DFT results

Compound	Space group	System	Theory	Remark	Result	measured
C6N6O3	P21	+2.25% biaxial strain in the (001) plane	r2SCAN+rVV10	doubtful: the cell may not be fully relaxed	electron effective mass 2.61 m₀	-
C4H6	C2/m, no. 12	-2.25% biaxial strain parallel to (001)	r2SCAN meta-GGA	doubtful	electron effective mass 0.66 m₀	-
Mg3Y4Fe2	P2/m, no. 10	-	DFT-LDA	-	net spin moment 0.25 μ_B/atom	-
S2As2O9	P21/c, no. 14	under 1.5 GPa pressure	MACE-MPA-0+D3(BJ) (machine-learned potential)	-	volume 13.6 Å3/atom	S2As2O9 (P21/c) at ambient pressure: volume = 14.13 Å³/atom (diffraction)